DFT results

Within HSE12s, Hg3Zn3SSe5 in P3m1 (+1.2% biaxial strain parallel to (0001)) is found to have a calculated smallest valence-to-conduction band gap at the same k-point of 0.689 eV.
InGa4AlSb6 in Pmm2 was studied in HSE06, where its calculated smallest valence-to-conduction band gap at the same k-point equals 0.851 eV and its median energy of optical transitions equals 3.979 eV.
Within r2SCAN, BaLaFe2O5 in P4/mmm is found to have a net spin moment of 0.99 Bohr magnetons per atom.
Zr4TiCrN6 in C2/m was studied in MACE-MPA-0 (machine-learned potential), where its bulk modulus B equals 220 GPa.
Ta6VCrMn8 in I4/mmm was studied in HSE06, where its elastic modulus C33 equals 533.4 GPa, its elastic modulus C44 equals 126.7 GPa, its Voigt-Reuss-Hill Poisson ratio ν_VRH equals 0.253, its aggregate compressional wave velocity V_P equals 6.066 km/s, its v_t (polycrystal) equals 3.488 km/s and its Debye temperature derived from elastic moduli equals 485.4 K.
TiW3S4Se4 in P3m1 was studied in r2SCAN, where its DOS near E_F (about ±0.4 eV) equals 0.124 states/eV per atom.
Within PBEsol, Ca4Co3Ir3Pb2 in R-3m (+1% biaxial strain in the (0001) plane) is found to have a DOS near E_F (about ±0.4 eV) of 1.012 states/eV per atom, a spin polarization near the Fermi level of -34.68 %, a max. atomic spin moment m_s of 1.216 μB, an elastic strain energy of 1.964 meV atom⁻¹ and an average in-plane stress (tensile positive) of 1.870 GPa.
AuAlSiSe4 in I-4 was studied in DSH+SOC, where its calculated band-gap energy equals 2.55 eV.
FePtPdMn in I-4m2 was studied in SevenNet-l3i5 (machine-learned potential) (remark: not the ground state), where its lowest ω_opt(Γ) (< 0 if imaginary) equals 104.5 1/cm.
Experimentally, CuAsS (Pnma) has a formation enthalpy of -64.3 kJ/mol, or -0.222 eV per atom (at 298 K, by electromotive force measurements). CuAsS in Pbcn was studied in HSE06 (remark: doubtful: it includes the strain energy of another functional's geometry), where its formation energy from the elements equals -0.25 eV/atom.
Within PET-OMat-S (machine-learned potential), La2VNiO6 in R-3 (+0.5% biaxial strain parallel to (0001)) (remark: not the ground state) is found to have an elastic strain energy of 0.569 meV atom⁻¹ and an average in-plane stress (tensile positive) of 1.494 GPa.
Measurements on unstrained CdGeP2 (I-42d) find a volume of 22.15 Å³/atom (diffraction). Within CHGNet 0.3.0 (machine-learned potential), chalcopyrite cadmium germanium phosphide in I-42d (+4.5% biaxial strain parallel to (001)) is found to have a mean atomic volume of 23.2 Å3/atom.
Mn2CoS2O4 in Cm (+0.8% uniaxial strain parallel to [010]) was studied in LDA, where its DOS near E_F (about ±0.2 eV) equals 0.420 states/eV per atom and its max. atomic spin moment m_s equals 2.663 μB.
Within PET-OMat-S (machine-learned potential), CrFe5Zn2 in I4/mmm is found to have an elastic modulus C44 of 97.45 GPa, a Voigt-Reuss-Hill Poisson ratio ν_VRH of 0.273, an aggregate compressional wave velocity V_P of 4.564 km/s, a v_t (polycrystal) of 2.552 km/s and a Debye temperature derived from elastic moduli of 370.0 K.
C2N2Te4 in P21/c was studied in optB86b-vdW, where its electron effective mass equals 0.99 m_0.
When BaWO4 (I41/a) is measured, the formation enthalpy is -1703 kJ/mol (298 K). tetragonal barium tungstate (initial space group I41/a) was studied in OFR2, where its formation energy from the elements equals -2.70 eV/atom.
ilmenite-type zinc metastannate in R-3 (-2% uniaxial strain parallel to [0001]) was studied in TASK, where its electron effective mass equals 0.26 m_0.
CaRhFeAsP in Imm2 (+0.75% shear strain between [010] and [001]) was studied in mBEEF, where its DOS near E_F (about ±0.2 eV) equals 0.378 states/eV per atom, its elastic strain energy equals 0.093 meV atom⁻¹ and its stress in shear equals 0.250 GPa.
HfZr3Co4Pt4In4 in P-43m (ferromagnetic alignment) was studied in LDA, where its mean atomic volume equals 15.9 Å3/atom.
nickel disulfide in P63mc was studied in HSE06+D3(BJ), where its elastic modulus C33 equals 50.81 GPa, its elastic modulus C44 equals 20.42 GPa and its Voigt-Reuss-Hill Poisson ratio ν_VRH equals 0.268.
Pt3Co3Ni4 in P3m1 was studied in EAM (force field), where its mean atomic volume equals 12.2 Å3/atom.
Ca4Bi2O in I4/mmm (+2.4% [001]/[100] shear strain) was studied in DD-r²SCANH, where its calculated smallest valence-to-conduction band gap at the same k-point equals 1.942 eV.
Within PBEsol, Sr2WInO6 in Fm-3m (remark: doubtful: the average over energy may be far from the value at the Fermi level itself, and can even change the other way) is found to have a DOS near E_F (about ±0.2 eV) of 0.732 states/eV per atom.
Within PBEsol, Sn2BiSbTe5 in P1 (P1 site ordering, fraction of unlike pairs = 67%) is found to have a reflectance (589 nm) of 68.19 %, a refractive index at 589 nm of 3.305, an extinction coefficient κ (λ = 589 nm) of 4.798, a refractive index at 193 nm of 1.457 and an extinction coefficient κ (λ = 193 nm) of 1.873.